Simulation summary

GFN1-xTB (tight binding) run on Ga4NP2As [I-42m] finished: cell volume per atom = 20.0 A^3/atom
PBEsol+SOC run on RhTiSi [P6_3/mmc] finished: cell volume per atom = 13.7 A^3/atom
HSE06 hybrid DFT run on LuAcS3 [Cmcm] finished: cell volume per atom = 24.8 A^3/atom
AM05 run on BVO4 [I-4] finished: cell volume per atom = 15.3 A^3/atom
DFT (PBEsol) run on Ag5Hf [P4/mmm] finished: cell volume per atom = 17.3 A^3/atom
r²SCAN+D3(BJ)-ATM run on AlY2ScO6 [C2/m] finished: cell volume per atom = 11.2 A^3/atom
r2SCAN meta-GGA run on WC-type ZrSe finished: cell volume per atom = 20.1 A^3/atom
r²SCAN+SOC run on In2FrCl3 [I4/mmm] finished: cell volume per atom = 37.8 A^3/atom
HSE12s run on Zn2Mg2S3Se [P3m1], under uniaxial strain of -1% in the [11-20] direction finished: cell volume per atom = 22.0 A^3/atom
PET-MAD-S 1.6 (machine-learned potential) run on NiRaBr6 [R-3m] finished: cell volume per atom = 30.6 A^3/atom
PET-OMat-S+D3(BJ) (machine-learned potential) run on InScS3 [P2_1/m] finished: cell volume per atom = 23.5 A^3/atom
r2SCAN meta-GGA run on IrMgP [P-6m2] finished: cell volume per atom = 16.7 A^3/atom
EAM (force field) run on L12 Au3Pt finished: cell volume per atom = 16.4 A^3/atom
PET-OMAD-S (machine-learned potential) run on La2Pd2PBiO2 [P4mm], P = 2.5 GPa finished: cell volume per atom = 18.4 A^3/atom
r2SCAN meta-GGA run on CsRbAgSb [Ama2], -1.5% biaxial strain in the (001) plane finished: cell volume per atom = 39.6 A^3/atom
rVV10 run on hexagonal La2O3 finished: cell volume per atom = 16.8 A^3/atom [observed: La2O3 (Ia-3): volume 18.62 Å³/atom (diffraction)]
r2SCAN meta-GGA run on BaMg4Ga2Si [P4/mmm] finished: cell volume per atom = 23.9 A^3/atom
PET-OMat-S+D3(BJ) (machine-learned potential) run on Al2InScN4 [P-4m2] finished: cell volume per atom = 12.6 A^3/atom
DFT (PBEsol) run on HgMgSe2 [I-42d], under uniaxial strain of +2% in the [001] direction finished: cell volume per atom = 27.5 A^3/atom
DFT-LDA run on SnGeSi4 [Imm2] finished: cell volume per atom = 22.1 A^3/atom
DFT (PBEsol) run on Ga4Se5S [Cm] finished: cell volume per atom = 26.3 A^3/atom
DFT (PBEsol) run on SnCa2O4 [P2_1/m], P = 4 GPa finished: cell volume per atom = 14.7 A^3/atom [observed: SnCa2O4 (Pbam) at ambient pressure: volume 13.02 Å³/atom (diffraction)]
PET-MAD-S 1.6 (machine-learned potential) run on Cs2TeI4Cl2 [I4/mmm] finished: cell volume per atom = 42.1 A^3/atom
HSE06 hybrid DFT run on B3AlP3As [Amm2] finished: cell volume per atom = 14.3 A^3/atom